{"compound": "BaMgPH", "space_group": "P3m1", "method": "r²SCAN", "conduction-band effective mass [m₀]": 0.43}
{"compound": "hcp tantalum", "method": "PBEsol", "mean atomic volume [Å³ per atom]": 18.1, "expt.": "Ta (P-421m): volume 18.41 Å³/atom (diffraction)"}
{"compound": "tetragonal TaZn2Tl intermetallic", "space_group": "P4/mmm", "method": "r²SCAN", "average DOS within approximately ±0.4 eV of the Fermi level [states/eV per atom]": 0.258}
{"compound": "monoclinic RhLiZnGa intermetallic", "space_group": "Pm", "system": "1/1 superlattice", "method": "PET-OMAD-S (machine-learned potential)", "Debye temperature (elastic) [K]": 348.3}
{"compound": "hexagonal Cu3Sn intermetallic", "space_group": "P6_3/mmc", "method": "PBEsol", "ΔE_f [eV atom⁻¹]": -0.03, "expt.": "Cu3Sn (phase not stated): formation enthalpy -8 kcal/mol"}
{"compound": "trigonal PdNiIn2Bi intermetallic", "space_group": "P3m1", "method": "PBEsol", "ΔE_f [eV atom⁻¹]": -0.18}
{"compound": "cubic cobalt nitride Co8N", "space_group": "Fm-3m", "method": "SevenNet-l3i5 (machine-learned potential)", "ΔE_f [eV atom⁻¹]": 0.01}
{"compound": "rhombohedral CoPdNi2 intermetallic", "space_group": "R-3m", "method": "BEEF-vdW", "average DOS within approximately ±0.4 eV of the Fermi level [states/eV per atom]": 1.303, "spin polarization ratio near the Fermi energy [%]": -67.08, "largest local spin magnetic moment μ_spin [μ_B]": 1.809}